Computed values

At the PBE level, RuCo2NiSi8 (R3m) (-3% uniaxial strain along [0001]) shows a lattice constant a of 3.847 Å, a lattice constant c of 37.51 Å, a density of 5.205 g/cm³, a mean distance to the nearest neighbour of 2.304 Å, a shortest distance from Co to its first shell of neighbours of 2.243 Å and a longest distance from Co to its first shell of neighbours of 2.348 Å.

At the PBE level, Fe2AuNi (P2/m, no. 10) shows a magnetic moment of 1.53 μB per atom.

At the PBE+D3(BJ) level, Ga4TeSeS2 (P3m1) (-2% uniaxial strain along [1-100]) shows a mean transverse strain of 0.519 %.

According to r2SCAN, GeMo3C3Sn (P3m1, no. 156) has a density of states within about 0.2 eV of the Fermi level of 0.416 states/eV per atom.

According to GW (G₀W₀@PBE), InAlPAs (P3m1) has a calculated band gap of 1.34 eV.

At the PBE level, Ag3Co3Sn2 (R3m, no. 160) (spins ferromagnetic) shows a calculated band gap of 0.00 eV.

According to LDA, NaBiTi2O6 (P4mm) (+1.5% biaxial strain in the (001) plane, other dimensions held) has a lowest optical phonon at the zone centre (negative if imaginary) of 47.91 cm⁻¹, a mean electronic relative permittivity of 6.042, a long-wavelength refractive index (mean over directions) of 2.458 and a birefringence (extraordinary less ordinary index) of -0.080. Experimentally, Na0.5Bi0.5TiO3 (alloy, R3c) has a refractive index of 2.346 (film, at 2066 nm, ellipsometry).

According to RPBE, SnPbGe2 (R3m, no. 160) (+1% uniaxial strain along [0001], other dimensions held) has a density of states within about 0.2 eV of the Fermi level of 0.149 states/eV per atom, an energy relative to the unstrained cell of 0.747 meV/atom and a uniaxial stress, positive in tension of 0.685 GPa.